Computed values

1. Li2Ca2P6O18·8H2O (P-1): the RPA on the volume (on r2SCAN's orbitals) volume by the RPA 10.14 Å³ per atom
2. triclinic MgZr(PO4)2·4H2O (P-1): the RPA on the volume (on r2SCAN's orbitals) volume by the RPA 9.85 Å³ per atom; vs expt.: volume = 9.85 Å³/atom (diffraction)